Computed values

formula & space group & system & experimental value & theory & volume [A^3/atom] \\
\hline
rhombohedral Bi$_2$S$_3$ & No. 148 & - & Bi2S3 (Pnma): volume 25.36 Å³/atom (diffraction) & PET-OMat-S (machine-learned potential) & 30.0 \\
tetragonal ordered Hf$_{0.6}$Zr$_{0.4}$O$_2$ & No. 139 & +3% biaxial strain in the (001) plane & - & r2SCAN & 11.3 \\